Volume, by material and method

BaC2O2N4·3H2O (P21/c)
- measured: 10.72 Å³/atom (200 K, diffraction)
- calculated, r2SCAN+rVV10: 10.32 Å³/atom

Ruddlesden-Popper Sr2TiO4 (I4/mmm)
- measured: 13.58 Å³/atom (diffraction)
- calculated, vdW-DF3-opt2: 13.54 Å³/atom
- calculated, DFT (PBE): 13.95 Å³/atom
- calculated, DFT-LDA: 12.96 Å³/atom
- calculated, PET-MAD-S 1.6+D3(BJ) (machine-learned potential): 13.48 Å³/atom
- calculated, vdW-DF-C09: 13.4 Å³/atom

LiNb3O8 (P21/c)
- measured: 11.39 Å³/atom (diffraction)
- measured: 11.40 Å³/atom (diffraction)
- calculated, r2SCAN meta-GGA: 11.48 Å³/atom
- calculated, PBE0: 11.43 Å³/atom
- calculated, DFT-LDA: 11 Å³/atom
- calculated, DFT (PBEsol): 11.39 Å³/atom
- calculated, HSE06 hybrid DFT: 11.44 Å³/atom

NiAs-type CrSb (P63/mmc)
- measured: 19.88 Å³/atom (diffraction)
- calculated, DFT-LDA: 18.53 Å³/atom
- calculated, DFT (PBE): 20.47 Å³/atom
- calculated, r2SCANh: 21.13 Å³/atom
- calculated, DFT (PBEsol): 19.32 Å³/atom
- calculated, r2SCAN meta-GGA: 20.88 Å³/atom

BaPbF6 (R-3m)
- measured: 15.08 Å³/atom (diffraction)
- calculated, HSE06 hybrid DFT: 16.18 Å³/atom
- calculated, PBE0: 16.15 Å³/atom
- calculated, r2SCAN meta-GGA: 15.85 Å³/atom
- calculated, DFT-LDA: 14.79 Å³/atom
- calculated, DFT (PBE): 16.73 Å³/atom

Sc2RuIn (P4/mmm)
- measured: 19.23 Å³/atom (293 K, diffraction)
- calculated, DFT (PBEsol): 18.82 Å³/atom
- calculated, DFT (PBE): 19.65 Å³/atom
- calculated, r2SCAN meta-GGA: 19.33 Å³/atom
- calculated, PET-OMAD-S (machine-learned potential): 18.7 Å³/atom
- calculated, HSE06 hybrid DFT: 19.21 Å³/atom

BaMg2OsH8 (P42/mmc)
- measured: 11.25 Å³/atom (diffraction)
- calculated, r2SCAN meta-GGA: 11.1 Å³/atom

Ce2CdO2Se2 (P42/nmc)
- measured: 21.54 Å³/atom (293 K, diffraction)
- calculated, r2SCAN meta-GGA: 21.61 Å³/atom

LaNiSb3 (Pbcm)
- measured: 24.38 Å³/atom (298 K, diffraction)
- calculated, r2SCAN meta-GGA: 24.99 Å³/atom

TiNiSb (F-43m)
- measured: 16.87 Å³/atom (diffraction)
- calculated, HSE06 hybrid DFT: 16.97 Å³/atom
- calculated, DFT (PBE): 17.57 Å³/atom
- calculated, DFT (PBEsol): 16.88 Å³/atom
- calculated, r2SCAN meta-GGA: 17.26 Å³/atom
- calculated, PBE0: 17.42 Å³/atom

sodalite-type Sr4Al6O12(SO4) (I-43m)
- measured: 15.38 Å³/atom (diffraction)
- calculated, r2SCAN meta-GGA: 15.04 Å³/atom

mullite-type YbMn2O5
- measured: 10.71 Å³/atom (diffraction)
- calculated, r2SCAN+U: 10.72 Å³/atom

ScMn6Ge6 (P6/mmm)
- measured: 14.33 Å³/atom (diffraction)
- calculated, r2SCAN meta-GGA: 14.15 Å³/atom
- calculated, DFT-LDA: 13.23 Å³/atom
- calculated, PET-OMat-S (machine-learned potential): 14.17 Å³/atom
- calculated, MACE-MPA-0 (machine-learned potential): 14.19 Å³/atom
- calculated, DFT (PBE): 14.16 Å³/atom

Fe(CH6N4S)2(SCN)2 (P-1)
- measured: 11.52 Å³/atom (273 K, diffraction)
- calculated, r2SCAN+rVV10: 10.63 Å³/atom

C4H16Cl4CuN6 (C2/c)
- measured: 11.14 Å³/atom (293 K, diffraction)
- calculated, r2SCAN+rVV10: 10.44 Å³/atom

C2O4N4S3 (C2/c)
- measured: 15.61 Å³/atom (293 K, diffraction)
- calculated, r2SCAN+D3(BJ)-ATM: 15.06 Å³/atom
- calculated, DFT-LDA: 13.73 Å³/atom
- calculated, r2SCAN+D3(BJ): 14.91 Å³/atom
- calculated, PET-OMAD-S+D3(BJ) (machine-learned potential): 14.61 Å³/atom
- calculated, r2SCAN+rVV10: 14.63 Å³/atom